Computed values

Q: What does PW91 give for AlCoTaTi (space group Pmmm, #47) (shear strain of +1.12% between the [001] and [100] directions)?
A: The theoretical band-gap energy is 0.00 eV.

Q: What does PBE0 give for AlBN₂ (space group Pmm2, #25) (under 3 GPa)?
A: The theoretical band-gap energy is 4.77 eV.

Task: estimate the r2SCAN result for Ru₄LaGdSi₄ (space group Cmmm, #65).
Answer: theoretical band-gap energy 0.00 eV

Q: What does PBEsol give for dicopper selenide (Cu₂Se) (space group Pn3̄m, #224) (under 1.5 GPa)?
A: The theoretical band-gap energy is 1.67 eV.
Experiment gives Cu2Se (phase not stated) at ambient pressure a band gap of 1.4 eV (300 K, indirect).

Q: What does PBEsol give for In₂BiLuO₆ (space group P3̄m1, #164)?
A: The theoretical band-gap energy is 1.17 eV.

Task: estimate the HSE06@PBE result for 10H-carborundum (space group P3m1, #156) (+2.4% axial strain in the [11̄00] direction).
Answer: theoretical band-gap energy 2.77 eV
In experiments on unstrained SiC (phase not stated), the band gap is 2.3 eV (298 K, one of two polymorphs).

Task: estimate the LDA result for NiCoRu₂Si₈ (space group R3̄m, #166).
Answer: theoretical band-gap energy 0.00 eV

Task: estimate the r2SCAN+rVV10 result for In3Ga3WO12 (space group R3) (-2% biaxial strain in the (0001) plane).
Answer: theoretical band-gap energy 3.05 eV

Task: estimate the LDA result for lithium osmate (LiOsO₃) (space group R3̄c, #167) (-1.5% biaxial strain parallel to (0001)).
Answer: theoretical band-gap energy 0.00 eV

Q: What does PBE give for BaAg2S2 (space group P-3m1)?
A: The theoretical band-gap energy is 0.85 eV.

Task: estimate the HSE06 result for Cu₃LiO₂ (space group Pn3̄m, #224).
Answer: theoretical band-gap energy 0.00 eV

Task: estimate the optB86b-vdW result for AgThCuS3 (space group Cmcm).
Answer: theoretical band-gap energy 1.63 eV

Task: estimate the HSE06@PBE result for LiNaCs₄Sb₂Cl₁₂ (space group I4/mmm, #139) (-2% axial strain in the [001] direction).
Answer: theoretical band-gap energy 1.75 eV

Q: What does PBE give for SnPbK₂Cl₆ (space group P4/mmm, #123)?
A: The theoretical band-gap energy is 1.33 eV.

Task: estimate the HSEsol result for HfZrSr₂O₆ (space group Amm2, #38).
Answer: theoretical band-gap energy 5.08 eV

Task: estimate the r2SCAN+rVV10 result for SnMoS₂Se₂ (space group P3m1, #156).
Answer: theoretical band-gap energy 0.00 eV

Task: estimate the PBE0@PBE result for SnGeN₂ (space group Ima2, #46) (-1% biaxial strain parallel to (001)).
Answer: theoretical band-gap energy 1.88 eV

Task: estimate the PBE result for La3Ni4Si4 (space group Immm) (+1% biaxial strain in the (001) plane).
Answer: theoretical band-gap energy 0.00 eV
In experiments on unstrained La3Ni4Si4 (Immm), the band gap is 0 eV (a metal, no gap).

Task: estimate the B3LYP result for Al₂Ga₂AsSb₃ (space group R3m, #160) (-0.75% axial strain in the [0001] direction).
Answer: theoretical band-gap energy 1.33 eV

Task: estimate the HSE06 result for ScBN₂ (space group Cm, #8) (lattice fixed to that of AlBN₂).
Answer: theoretical band-gap energy 0.00 eV

Task: estimate the HSE06@PBE result for Ga2TeSe (space group Pbcm).
Answer: theoretical band-gap energy 0.66 eV
Measurements on GaTe0.5Se0.5 (alloy, monoclinic, C2/m) find a band gap of 1.8 eV (nanostructure, photoluminescence).

Task: estimate the HSE03 result for magnesium metavanadate (MgV₂O₆) (space group C2/m, #12) (under 4 GPa).
Answer: theoretical band-gap energy 3.60 eV

Q: What does HSE06@PBE give for Mo₂Se₃Te (space group P3m1, #156) ((0001) plane strained biaxially by +2.4%, remaining dimensions unchanged)?
A: The theoretical band-gap energy is 0.96 eV.
In experiments on Mo2Se3Te (alloy, P63/mmc), the optical gap is 1.42 eV (1 layer, photoluminescence peak).

Task: estimate the PBE result for Cd4S3Se (space group Cm) (-4.5% biaxial strain in the (001) plane, other dimensions held).
Answer: theoretical band-gap energy 1.00 eV

Q: What does LDA give for MgO (space group Fm-3m)?
A: The theoretical band-gap energy is 5.02 eV.
Measurements on it find a band gap of 8.0 eV (NaCl type).

Q: What does GW (G0W0@PBE) give for WSeTe (space group P-3m1)?
A: The theoretical band-gap energy is 0.96 eV.

Q: What does HSE06@PBE give for SiO2 (space group Cmcm) (+0.5% biaxial strain in the (100) plane)?
A: The theoretical band-gap energy is 7.24 eV.
In experiments on unstrained SiO2 (phase not stated), the band gap is 9.0 eV (indirect).

Q: What does r2SCAN+D3(BJ) give for Al₂SeS (space group R3m, #160) (lattice fixed to that of Ga₂SeS)?
A: The theoretical band-gap energy is 1.48 eV.

Task: estimate the HSE06 result for half-Heusler BiNiLu (-0.5% biaxial strain parallel to (001)).
Answer: theoretical band-gap energy 0.21 eV

Q: What does HSE06 give for InCuC₂O₆ (space group R3̄, #148)?
A: The theoretical band-gap energy is 2.09 eV.

Task: estimate the optB88-vdW result for BST 50/50 (BaSrTi₂O₆) (space group R3m, #160) (-1.6% biaxial strain parallel to (0001)).
Answer: theoretical band-gap energy 2.26 eV
In the lab, Ba0.5Sr0.5TiO3 (alloy, Pm-3m) shows an optical gap of 3.05 eV (film, spin-coated at 5500 rpm on Si, annealed at 850 C, Tauc plot from reflectance).

Task: estimate the PBE result for AlGaIn₂As₄ (space group Pmm2, #25) (remark: doubtful: the gap is so narrow that the bands may be crossed or inverted).
Answer: theoretical band-gap energy 0.05 eV